Computed values

At the PBEsol level, trigonal TiRu₃Nb₂ (space group P-3m1) shows a density of 9.877 g/cm³, an average distance from each atom to its closest neighbor of 2.666 Å, a cell length a of 4.394 Å, a c-axis length of 5.398 Å and an average distance from the Nb site to its 8 nearest neighbors of 2.698 Å. According to PBEsol, ZrVC (space group R3m) has a density of 6.314 g/cm³, an average distance from each atom to its closest neighbor of 2.111 Å, a cell length a of 3.139 Å, a c-axis length of 14.26 Å and an average distance from the V site to its 3 nearest neighbors of 2.021 Å. At the PBEsol level, tetragonal Ca₂BeN₂ (space group I4/mmm) shows a density of 2.744 g/cm³, an average distance from each atom to its closest neighbor of 1.889 Å, a cell length a of 3.516 Å, a c-axis length of 11.47 Å and an average distance from the Be site to its 2 nearest neighbors of 1.542 Å. At the PBEsol level, CsVBr3 (space group P63/mmc) shows a density of 4.575 g/cm³, an average distance from each atom to its closest neighbor of 2.827 Å, a cell length a of 7.457 Å, a c-axis length of 6.384 Å and an average distance from the V site to its 6 nearest neighbors of 2.601 Å. Experimentally, it has a = 7.56, c = 6.32 Å (CsNiCl3 type). At the PBEsol level, β-CoGa shows a density of 9.328 g/cm³, an average distance from each atom to its closest neighbor of 2.459 Å, a cell length a of 2.840 Å and an average distance from the Ga site to its 8 nearest neighbors of 2.459 Å. Experimentally, CoGa (Pm-3m) has a = 2.88 Å (CsCl type). At the r2SCAN level, trigonal TiHfCAs (space group P3m1) shows a density of 8.827 g/cm³, an average distance from each atom to its closest neighbor of 2.339 Å, a cell length a of 3.308 Å, a c-axis length of 6.219 Å and an average distance from the As site to its 6 nearest neighbors of 2.710 Å. According to PBEsol, AlSb (space group F-43m) (+1.5% biaxial strain in the (001) plane) has a density of 4.175 g/cm³, an average distance from each atom to its closest neighbor of 2.679 Å, a minimum distance from Al to its nearest neighbors of 2.679 Å, a longest Al bond length in the first coordination shell of 2.679 Å and an ε_⊥ (normal to the (001) plane) of -1.514 %. In experiments on unstrained AlSb (cubic, F-43m), the density is 4.26 g/cm³ (298 K). At the PBEsol level, antifluorite Na2S (space group Fm-3m) (-1.5% biaxial strain in the (110) plane) shows a density of 1.929 g/cm³, an average distance from each atom to its closest neighbor of 2.779 Å, a minimum distance from S to its nearest neighbors of 2.779 Å, a longest S bond length in the first coordination shell of 2.810 Å and an ε_⊥ (normal to the (110) plane) of 1.006 %. Experiment gives unstrained Na2S (C1, Fm-3m) a density of 1.856 g/cm³. According to PBEsol, cubic ordered Cs₀.₇₅Rb₀.₂₅Br (space group Pm-3m) has a density of 3.702 g/cm³, an average distance from each atom to its closest neighbor of 3.559 Å, a cell length a of 7.117 Å, an avg. distance from Rb to its 6 NNs of 3.559 Å and an avg. distance from Cs to its 6 NNs of 3.559 Å. At the PBEsol level, cubic LaB₆ (space group Pm-3m) (biaxially strained by -2.4% in the (001) plane) shows a density of 5.029 g/cm³, an average distance from each atom to its closest neighbor of 1.812 Å, a minimum distance from B to its nearest neighbors of 1.604 Å, a longest B bond length in the first coordination shell of 1.739 Å and an ε_⊥ (normal to the (001) plane) of 0.275 %. Experiment gives unstrained LaB6 (Pm-3m) a density of 4.73 g/cm³. At the PBEsol level, tetragonal Ga₂PN (space group P-4m2) shows a density of 4.981 g/cm³, an average distance from each atom to its closest neighbor of 2.099 Å, an avg. distance from P to its 4 NNs of 2.283 Å and an avg. distance from N to its 4 NNs of 2.038 Å. According to PBEsol, cubic WV₂ (space group Fd-3m) has a density of 11.46 g/cm³, an average distance from each atom to its closest neighbor of 2.587 Å, a cell length a of 6.918 Å and an average distance from the W site to its 16 nearest neighbors of 2.900 Å. At the PBEsol level, SrMgO2 (space group P4/mmm) shows a density of 4.328 g/cm³, an average distance from each atom to its closest neighbor of 2.390 Å, an avg. distance from Sr to its 6 NNs of 2.399 Å and an avg. distance from Mg to its 6 NNs of 2.399 Å. According to PBEsol, B2 ScRu (space group Pm-3m) has a density of 7.631 g/cm³, an average distance from each atom to its closest neighbor of 2.743 Å, a cell length a of 3.167 Å and an average distance from the Sc site to its 8 nearest neighbors of 2.743 Å. In the lab, ScRu (Pm-3m) shows a density of 7.4 g/cm³ (B2) and a = 3.203 Å (CsCl type). According to PBEsol, cubic MoRu₂Al (space group Fm-3m) has a density of 9.724 g/cm³, an average distance from each atom to its closest neighbor of 2.622 Å, a cell length a of 6.055 Å and an average distance from the Mo site to its 8 nearest neighbors of 2.622 Å. At the PBEsol level, tetragonal TaTiC₂ (space group P4/mmm) (periodic 1/1 multilayer) shows a density of 10.03 g/cm³, an average distance from each atom to its closest neighbor of 2.184 Å, a cell length a of 3.095 Å, a c-axis length of 4.369 Å, an avg. distance from Ta to its 6 NNs of 2.187 Å and an avg. distance from Ti to its 6 NNs of 2.187 Å. At the PBEsol level, tetragonal NbTiN₂ (space group P4/nmm) shows a density of 7.048 g/cm³, an average distance from each atom to its closest neighbor of 2.103 Å, a cell length a of 3.043 Å, a c-axis length of 8.589 Å and an average distance from the Nb site to its 6 nearest neighbors of 2.169 Å. According to PBEsol, hexagonal AgCu₂Sb (space group P-6m2) has a density of 8.536 g/cm³, an average distance from each atom to its closest neighbor of 2.535 Å, a cell length a of 4.055 Å, a c-axis length of 4.873 Å and an average distance from the Ag site to its 6 nearest neighbors of 2.638 Å. At the PBEsol level, tetragonal In₂BPSb₂ (space group I-4m2) shows a density of 5.593 g/cm³, an average distance from each atom to its closest neighbor of 2.457 Å, a cell length a of 4.089 Å, a c-axis length of 18.28 Å and an average distance from the B site to its 4 nearest neighbors of 2.379 Å. According to PBEsol, cubic AgCNi₃ (space group Pm-3m) has a density of 9.095 g/cm³, an average distance from each atom to its closest neighbor of 2.047 Å, a cell length a of 3.781 Å and an average distance from the Ag site to its 12 nearest neighbors of 2.673 Å. According to r2SCAN, tetragonal Mg₂SnSSe₂ (space group I4mm) has a density of 4.440 g/cm³, an average distance from each atom to its closest neighbor of 2.643 Å, a cell length a of 4.012 Å, a c-axis length of 16.61 Å and an average distance from the Mg site to its 6 nearest neighbors of 2.796 Å. At the PBEsol level, Zn2SiO4 (space group Fd-3m) shows a density of 5.446 g/cm³, an average distance from each atom to its closest neighbor of 1.792 Å, a cell length a of 8.161 Å and an average distance from the Zn site to its 6 nearest neighbors of 2.098 Å. As measured, Zn2SiO4 (willemite, R-3) has a density of 4.04 g/cm³ (specific gravity of natural mineral). At the PBEsol level, rhombohedral WB₂ (space group R-3m) shows a density of 12.56 g/cm³, an average distance from each atom to its closest neighbor of 1.931 Å, a cell length a of 2.999 Å, a c-axis length of 20.92 Å and an average distance from the W site to its 10 nearest neighbors of 2.335 Å. When WB2 (hexagonal) is measured, the density is 12.75 g/cm³. According to PBEsol, AlB2-type NbB₂ has a density of 6.968 g/cm³, an average distance from each atom to its closest neighbor of 2.001 Å, a cell length a of 3.095 Å, a c-axis length of 3.290 Å and an average distance from the Nb site to its 12 nearest neighbors of 2.429 Å. Measurements on it find a density of 6.98 g/cm³ (hexagonal) and a = 3.11, c = 3.268 Å (AlB2 type). At the PBEsol level, cubic CuAg₂Sn (space group Fm-3m) shows a density of 9.726 g/cm³, an average distance from each atom to its closest neighbor of 2.805 Å, a cell length a of 6.478 Å and an average distance from the Cu site to its 8 nearest neighbors of 2.805 Å. According to PBEsol, orthorhombic NaMg₂ (space group Cmcm) has a density of 1.557 g/cm³, an average distance from each atom to its closest neighbor of 3.177 Å, a cell length a of 9.852 Å, a cell parameter along the b axis of 5.863 Å, a c-axis length of 5.287 Å and an avg. distance from Na to its 12 NNs of 3.324 Å. At the PBEsol level, alpha-LiGaO₂ (space group R-3m) shows a density of 5.093 g/cm³, an average distance from each atom to its closest neighbor of 2.038 Å, a cell length a of 2.916 Å, a c-axis length of 14.43 Å and an average distance from the Ga site to its 6 nearest neighbors of 2.004 Å. In experiments on LiGaO2 (R-3m), a = 2.911, c = 14.466 Å (powder). In experiments on LiGaO2 (orthorhombic, point group mm2, Pna21), the density is 4.187 g/cm³ (single crystal). At the PBEsol level, tetragonal B₂NAs (space group P-4m2) shows a density of 4.854 g/cm³, an average distance from each atom to its closest neighbor of 1.773 Å, a cell length a of 2.973 Å, a c-axis length of 4.278 Å and an average distance from the B site to its 2 nearest neighbors of 1.703 Å. At the PBEsol level, half-Heusler MgCuSb shows a density of 5.938 g/cm³, an average distance from each atom to its closest neighbor of 2.670 Å, a cell length a of 6.167 Å and an average distance from the Sb site to its 4 nearest neighbors of 2.670 Å. Measurements on MgCuSb (F-43m) find a = 6.152 Å (cubic fluorite-like). According to PBEsol, face-centered cubic Ti has a density of 4.789 g/cm³, an average distance from each atom to its closest neighbor of 2.863 Å, a cell length a of 4.049 Å and a closest interatomic contact involving titanium of 2.863 Å. Experiment gives Ti (fcc, Fm-3m) a = 4.116 Å (film, nanostructure, nanocrystalline, ECR plasma sputtered on NaCl, X-ray and electron diffraction). Experiment gives Ti (α, hexagonal close-packed, P63/mmc) a density of 4.51 g/cm³ (298 K). At the PBEsol level, breithauptite (NiSb) (space group P6₃/mmc) shows a density of 8.903 g/cm³, an average distance from each atom to its closest neighbor of 2.562 Å, a cell length a of 3.917 Å, a c-axis length of 5.065 Å and an average distance from the Sb site to its 6 nearest neighbors of 2.592 Å. When NiSb (P63/mmc) is measured, the density is 8.74 g/cm³ (breithauptite, X-ray density) and a = 3.942, c = 5.155 Å (breithauptite, niccolite type, 298 K, X-ray diffraction). At the r2SCAN level, rocksalt SnS shows a density of 5.106 g/cm³, an average distance from each atom to its closest neighbor of 2.905 Å, a cell length a of 5.810 Å and an average distance from the Sn site to its 6 nearest neighbors of 2.905 Å. Experiment gives it a = 5.8 Å (diffraction). Experiment gives SnS (herzenbergite, Pnma) a density of 5.2 g/cm³ (from X-ray cell).